{"compound": "TaAu3", "space_group": "Pmmn", "system": "on the lattice of ZrAu3", "method": "DFT (r2SCAN)", "bulk modulus [GPa]": 137}
{"compound": "Bi4Sb3Se", "space_group": "Pm, no. 6", "method": "DFT (PBEsol)", "bulk modulus [GPa]": 42}
{"compound": "CrMo6Ta", "space_group": "Cmmm, no. 65", "method": "SevenNet-0 (machine-learned potential)", "bulk modulus [GPa]": 232}
{"compound": "TlWCl6", "space_group": "F-43m, no. 216", "method": "DFT (PBEsol)", "bulk modulus [GPa]": 13}
{"compound": "BiCu2Ca2Sb", "space_group": "P-4m2, no. 115", "method": "DFT (PBEsol)", "bulk modulus [GPa]": 59}
{"compound": "W3V2O12", "space_group": "Pbcn, no. 60", "method": "DFT (PBEsol)", "bulk modulus [GPa]": 64}
{"compound": "Al3CoMn2", "space_group": "P4/mmm, no. 123", "method": "DFT (PBEsol)", "bulk modulus [GPa]": 151}
{"compound": "AlFe2Mn", "space_group": "F-43m, no. 216", "method": "DFT (PBEsol)", "remark": "not the ground state", "bulk modulus [GPa]": 135}
{"compound": "HfMnSb2", "space_group": "P-3m1, no. 164", "method": "PET-OMat-S (machine-learned potential)", "bulk modulus [GPa]": 78}
{"compound": "CuAgRuCo", "space_group": "Pmm2, no. 25", "method": "DFT (PBEsol)", "bulk modulus [GPa]": 196}
{"compound": "sodium hydrogen selenide", "space_group": "P2_1/m, no. 11", "method": "PET-MAD-S 1.6 (machine-learned potential)", "bulk modulus [GPa]": 20}
{"compound": "TlPbBr3", "space_group": "Pnma", "method": "SevenNet-0 (machine-learned potential)", "bulk modulus [GPa]": 14}
{"compound": "Zr2Ca2N5", "space_group": "P4/mmm, no. 123", "method": "DFT (PBEsol)", "bulk modulus [GPa]": 121}
{"compound": "Hg3Be2S4Se", "space_group": "Imm2, no. 44", "method": "MACE-MPA-0 (machine-learned potential)", "bulk modulus [GPa]": 57}
{"compound": "Au2CuIn", "space_group": "P4/mmm", "method": "MACE-MPA-0 (machine-learned potential)", "bulk modulus [GPa]": 105}
{"compound": "Co3NiGe3Si", "space_group": "R3, no. 146", "method": "PET-OMat-S (machine-learned potential)", "bulk modulus [GPa]": 163}
{"compound": "AlNaMg2Se4", "space_group": "I-42m, no. 121", "method": "DFT (r2SCAN)", "bulk modulus [GPa]": 43}
{"compound": "NaAl2TaO6", "space_group": "R-3", "method": "MACE-MPA-0 (machine-learned potential)", "bulk modulus [GPa]": 135}
{"compound": "GaFeCr2N", "space_group": "P4/mmm, no. 123", "method": "DFT (r2SCAN)", "remark": "doubtful", "bulk modulus [GPa]": 100}
{"compound": "Co4Pd3", "space_group": "I4/mmm", "method": "PET-OMat-S (machine-learned potential)", "bulk modulus [GPa]": 171}
{"compound": "HgIrTe4", "space_group": "P2/m, no. 10", "method": "DFT (PBEsol)", "bulk modulus [GPa]": 43}
{"compound": "Ni2CoFeMn2", "space_group": "P3m1, no. 156", "method": "PET-OMat-S (machine-learned potential)", "bulk modulus [GPa]": 139}
{"compound": "FeCr2", "space_group": "Cmcm, no. 63", "method": "MEAM (force field)", "bulk modulus [GPa]": 192}
{"compound": "scheelite-type barium molybdate", "method": "DFT (PBEsol)", "bulk modulus [GPa]": 63, "experimental value": "bulk modulus = 56 GPa (scheelite, high-pressure synchrotron powder X-ray diffraction)"}
{"compound": "ordered PbS0.25Se0.75", "space_group": "Cmmm, no. 65", "method": "DFT (PBEsol)", "bulk modulus [GPa]": 56}
{"compound": "CoRu4Zr5", "space_group": "P4/mmm, no. 123", "method": "SevenNet-l3i5 (machine-learned potential)", "bulk modulus [GPa]": 174}
{"compound": "Al6RuNi5", "space_group": "Cmmm, no. 65", "method": "DFT (r2SCAN)", "bulk modulus [GPa]": 183}
{"compound": "Fe5PdNi6", "space_group": "Immm", "method": "EAM (force field)", "bulk modulus [GPa]": 143}
{"compound": "HfSc5Ru8In2", "space_group": "P2/m", "method": "DFT (PBEsol)", "bulk modulus [GPa]": 172}
{"compound": "zirconium disilicide", "space_group": "P6_422, no. 181", "system": "same cell size and shape as TaSi2", "method": "PET-OMat-S (machine-learned potential)", "bulk modulus [GPa]": 202}
{"compound": "Cs2SCl4Br2", "space_group": "I4/mmm, no. 139", "method": "DFT (PBEsol)", "bulk modulus [GPa]": 12}
{"compound": "gallium phosphide", "space_group": "Pa-3, no. 205", "system": "same cell size and shape as GaAs", "method": "DFT (PBEsol)", "bulk modulus [GPa]": 44, "experimental value": "unstrained GaP (zincblende, F-43m): bulk modulus = 88.7 GPa"}